First-principles data

At the PBE+D4 level, B3 BeTe ((110) in-plane biaxial strain of +3.6%, no out-of-plane cell relaxation) shows a calculated band gap of 1.9 eV. When unstrained BeTe (zincblende, F-43m) is measured, the band gap is 2.7 eV.